Computed values

With r2SCAN meta-GGA, we obtain for KRbCdZn2Se4 (space group Cm) a theoretical density of 4.707 g/cm^3, a ⟨dNN⟩ of 2.707 angstrom, a unit-cell edge length a of 16.20 angstrom, a unit-cell parameter b of 4.039 angstrom, a unit-cell edge length c of 7.789 angstrom and a lattice parameter β (conventional cell) of 108.9 deg.
With HSE06 hybrid DFT, we obtain for BeCd3Se4 (space group R3m) a theoretical density of 5.303 g/cm^3, a ⟨dNN⟩ of 2.496 angstrom, a unit-cell edge length a of 4.160 angstrom, a unit-cell edge length c of 41.50 angstrom and a ⟨d⟩ from the Cd site to its 4 NNs of 2.623 angstrom.
With r2SCAN meta-GGA, we obtain for cesium potassium thallium fluoride (Cs2KTlF4) (space group Cm) a theoretical density of 4.925 g/cm^3, a ⟨dNN⟩ of 2.597 angstrom, a unit-cell edge length a of 8.147 angstrom, a unit-cell parameter b of 8.215 angstrom, a unit-cell edge length c of 5.897 angstrom and a lattice parameter β (conventional cell) of 90.37 deg.
Calculations on hafnium oxide (HfO2) (space group Pbca) with r2SCAN meta-GGA yield a theoretical density of 8.928 g/cm^3, a ⟨dNN⟩ of 2.046 angstrom, a unit-cell edge length a of 5.526 angstrom, a unit-cell parameter b of 9.857 angstrom, a unit-cell edge length c of 5.750 angstrom and a ⟨d⟩ from the Hf site to its 6 NNs of 2.088 angstrom. In the lab, it shows a = 5.06, b = 10.017, c = 5.228 Å (diffraction, on the paper's own axes). In the lab, HfO2 (tetragonal, P42/nmc) shows a density of 10.1 g/cm³.
Calculations on strontium yttrium silicide (SrYSi4) (space group I-4m2) with r2SCAN meta-GGA yield a theoretical density of 3.781 g/cm^3, a ⟨dNN⟩ of 2.575 angstrom, a unit-cell edge length a of 4.356 angstrom, a unit-cell edge length c of 13.37 angstrom and a ⟨d⟩ from the Si site to its 3 NNs of 2.378 angstrom.
With rev-vdW-DF2, we obtain for PtHfS2Se2 (space group Cm) a theoretical density of 7.576 g/cm^3, a ⟨dNN⟩ of 2.471 angstrom, a unit-cell edge length a of 12.16 angstrom, a unit-cell parameter b of 3.652 angstrom, a unit-cell edge length c of 6.010 angstrom and a lattice parameter β (conventional cell) of 101.9 deg.
With r2SCAN meta-GGA, we obtain for ordered LuTe0.5S0.5 (space group R-3m) a theoretical density of 9.146 g/cm^3, a ⟨dNN⟩ of 2.762 angstrom, a unit-cell edge length a of 3.986 angstrom, a unit-cell edge length c of 20.17 angstrom and a ⟨d⟩ from the Lu site to its 3 NNs of 2.661 angstrom.
Calculations on KYIn2I3Cl3 (space group P1) with HSE06 hybrid DFT yield a theoretical density of 3.473 g/cm^3, a ⟨dNN⟩ of 2.890 angstrom, a unit-cell edge length a of 7.734 angstrom, a unit-cell parameter b of 7.967 angstrom, a unit-cell edge length c of 8.171 angstrom and an average distance from Cl to the nearest atom of 2.618 angstrom.
With DFT (PBEsol), we obtain for Tl2TeCl2Br4 (space group I4/m) a theoretical density of 5.531 g/cm^3, a ⟨dNN⟩ of 2.796 angstrom, a unit-cell edge length a of 7.283 angstrom, a unit-cell edge length c of 10.49 angstrom and a ⟨d⟩ from the Tl site to its 12 NNs of 3.676 angstrom.
With r2SCAN meta-GGA, we obtain for HfPd3Au2 intermetallic (space group Cmmm) a theoretical density of 15.05 g/cm^3, a ⟨dNN⟩ of 2.807 angstrom, a unit-cell edge length a of 4.073 angstrom, a unit-cell parameter b of 12.34 angstrom, a unit-cell edge length c of 3.915 angstrom and a ⟨d⟩ from the Hf site to its 12 NNs of 2.831 angstrom.
Calculations on Rb4Br3I (space group Cmmm) with r2SCAN meta-GGA yield a theoretical density of 3.357 g/cm^3, a ⟨dNN⟩ of 3.485 angstrom, a unit-cell edge length a of 9.974 angstrom, a unit-cell parameter b of 14.10 angstrom, a unit-cell edge length c of 4.983 angstrom and a ⟨d⟩ from the Rb site to its 6 NNs of 3.526 angstrom.
Calculations on Sr3PbSe4 (space group P4/mmm) with r2SCAN meta-GGA yield a theoretical density of 5.340 g/cm^3, a ⟨dNN⟩ of 3.115 angstrom, a unit-cell edge length a of 4.418 angstrom, a unit-cell edge length c of 12.52 angstrom and a ⟨d⟩ from the Se site to its 6 NNs of 3.126 angstrom.
With r2SCAN meta-GGA, we obtain for Mg3N2 (space group R-3c) a theoretical density of 2.804 g/cm^3, a ⟨dNN⟩ of 2.089 angstrom, a unit-cell edge length a of 5.386 angstrom, a unit-cell edge length c of 14.28 angstrom and a ⟨d⟩ from the Mg site to its 4 NNs of 2.145 angstrom. As measured, Mg3N2 (cubic, Ia-3) has a density of 2.71 g/cm³ (298 K).
Calculations on Li6PO5Cl (space group F-43m) with HSE06 hybrid DFT yield a theoretical density of 2.255 g/cm^3, a ⟨dNN⟩ of 1.846 angstrom, a unit-cell edge length a of 8.212 angstrom and a ⟨d⟩ from the Cl site to its 12 NNs of 2.907 angstrom. Experimentally, it has a = 8.223 Å (X-ray diffraction).
With r²SCAN+rVV10, we obtain for ordered WSnS0.5Se3.5 (space group P3m1) a theoretical density of 7.266 g/cm^3, a ⟨dNN⟩ of 2.612 angstrom, a unit-cell edge length a of 3.498 angstrom, a unit-cell edge length c of 25.66 angstrom and a ⟨d⟩ from the Sn site to its 6 NNs of 2.656 angstrom.
With r2SCAN meta-GGA, we obtain for ordered Sn0.25Si0.75 (space group P2/m) a theoretical density of 3.595 g/cm^3, a ⟨dNN⟩ of 2.411 angstrom, a unit-cell edge length a of 7.005 angstrom, a unit-cell parameter b of 4.043 angstrom, a unit-cell edge length c of 7.034 angstrom and a lattice parameter β (conventional cell) of 109.7 deg.